{"compound": "TiSiC2", "space_group": "P-4m2, no. 115", "method": "GGA-PBEsol", "CBM effective mass [m_0]": 0.50}
{"compound": "Sc2S3", "space_group": "C2/c, no. 15", "method": "r²SCAN", "theoretical bandgap energy [eV]": 1.34, "lab value": "Sc2S3 (Fddd): band gap = 2.53 eV (powder, diffuse reflection spectroscopy)"}